Compound	Symmetry	System	Theory	Remark	Result	measured
B11 AgTi	P4/nmm	-	r2SCAN+D3(BJ)-ATM	doubtful	mean density of states in a window of roughly ±0.2 eV centred on EF 0.495 states/eV per atom; ⟨vF⟩ 2.732 10⁵ m/s	-
AlIn4PAs4	Imm2	at 3 GPa	r2SCAN	without LO-TO splitting	highest-frequency Γ mode without LO–TO splitting 367 1/cm	-
Bi2RbKS4	C2	-	TASK	-	directionally averaged hole effective mass (harmonic mean) 2.441 mₑ	-
PdTi6As2	P-62m	-	r2SCAN+SOC	-	volume 16 Å³ per atom	-
V3Zn	P4/mmm	on the lattice of V3Al	r2SCAN	-	electron-phonon resistivity at 300 K 46 μΩ-cm	-
In2Al3N5	R3m	+1% biaxial strain in the (0001) plane	PBEsol	doubtful	static εr 11	-
NbYN2	P63/mmc	(0001) in-plane biaxial strain of +1.5%	PET-OMAD-S (machine-learned potential)	-	energy relative to the unstrained structure 8.120 meV atom⁻¹; avg. in-plane stress (+ = tension) 7.097 GPa	-
wurtzite BeO	P63mc	+4.5% shear strain between [1-100] and [11-20]	LDA	-	calculated bandgap 7.5 eV	unstrained BeO (wurtzite, P63mc): band gap 10.5 eV (approximate value)
NiWO4	P2/c	+1.5% biaxial strain in the (010) plane, other dimensions held	LDA+U	not the ground state	highest spin magnetic moment among all atomic sites 1.781 Bohr magnetons	unstrained NiWO4 (P2/c): ordered moment 2.25 μB (single crystal, for Ni, single-crystal neutron diffraction)
NbMo	Fd-3m	constrained to the TaNb lattice	r2SCAN	-	calculated bandgap 0.0 eV	-
Zr2Co	I4/mcm	-	PBEsol	-	volume 18 Å³ per atom	volume 18.62 Å³/atom (diffraction)
RuTa2	P4/mmm	-	GAM	-	volume 17 Å³ per atom	-